Simulation summary

According to PET-OMat-S (machine-learned potential), MgScCoNi$_3$ (R3m, no. 160) has a volume of 13 Å³ per atom.
According to PET-OMat-S (machine-learned potential), LiRuF$_6$ (R$\bar{3}$, no. 148) has a volume of 14 Å³ per atom.
According to PET-OMat-S+D3(BJ) (machine-learned potential), ordered Ga$_{0.75}$Al$_{0.25}$P$_{0.25}$As$_{0.75}$ (P3m1, no. 156) (-2% biaxial strain parallel to (0001)) has a volume of 21 Å³ per atom.
At the DFT-PBEsol level, AuInSb (P3m1, no. 156) shows a volume of 24 Å³ per atom.
At the vdW-DF3-opt1 level, Ba$_3$MgSe$_4$ (Pm$\bar{3}$m, no. 221) shows a volume of 33 Å³ per atom.
At the DFT (r2SCAN) level, AgAuSn (R$\bar{3}$m, no. 166) shows a volume of 22 Å³ per atom.
At the DFT (r2SCAN) level, ordered K$_{0.5}$Rb$_{0.5}$AlSi (P4mm, no. 99) shows a volume of 26 Å³ per atom.
At the PET-OMAD-S (machine-learned potential) level, CaPdAu4 (F-43m) shows a volume of 19 Å³ per atom.
According to DFT (r2SCAN), V$_5$Al (Cmmm, no. 65) has a volume of 14 Å³ per atom.
According to r2SCAN+rVV10, LaNiRuGe$_2$ (I$\bar{4}$m2, no. 119) has a volume of 18 Å³ per atom.
According to PET-MAD-S 1.6 (machine-learned potential), Na2SnF6 (P-31m) has a volume of 13 Å³ per atom.
According to SCAN+rVV10, CsRb$_2$As (Fm$\bar{3}$m, no. 225) has a volume of 38 Å³ per atom.
At the hybrid DFT (HSE06) level, tetragonal YMn2Si2 (I4/mmm) (remark: doubtful) shows a volume of 18 Å³ per atom.
At the AFQMC level, AlSb shows a volume of 29 Å³ per atom. Experiment gives it a volume of 28.86 Å³/atom (diffraction).
At the DFT (r2SCAN) level, YSc$_2$AlN$_4$ (Cmmm, no. 65) (+2.4% biaxial strain parallel to (010)) shows a volume of 12 Å³ per atom.
At the optPBE-vdW level, Pt2Se3Te (P3m1) shows a volume of 23 Å³ per atom.
According to r2SCAN+rVV10, PbSe (I4/mmm) has a volume of 29 Å³ per atom. As measured, PbSe (Fm-3m) has a volume of 28.71 Å³/atom (diffraction).
According to OFR2, Cu3Au-type Pt$_3$Mg has a volume of 15 Å³ per atom. Experiment gives Pt3Mg (P4/mmm) a volume of 14.00 Å³/atom (diffraction).
According to PBEsol+D3(BJ), Ba$_2$Lu$_2$O$_5$ (P4/mmm, no. 123) (P = 8 GPa) has a volume of 16 Å³ per atom.
According to DFT (r2SCAN), CaCN$_2$ (P6$_3$/mmc, no. 194) has a volume of 14 Å³ per atom. As measured, CaCN2 (R-3m) has a volume of 14.54 Å³/atom (diffraction).
At the DFT (r2SCAN) level, ordered KBa$_{0.5}$Sr$_{0.5}$I$_3$ (R3, no. 146) (-1% biaxial strain parallel to (0001)) shows a volume of 50 Å³ per atom.
At the hybrid DFT (HSE06) level, La2GeTiO6 (R-3) shows a volume of 13 Å³ per atom.
According to DFT-PBEsol, La$_4$AsTe$_3$ (Cmmm, no. 65) has a volume of 32 Å³ per atom.
According to PET-MAD-S 1.6 (machine-learned potential), W$_3$VC$_4$ (Cmm2, no. 35) has a volume of 10 Å³ per atom.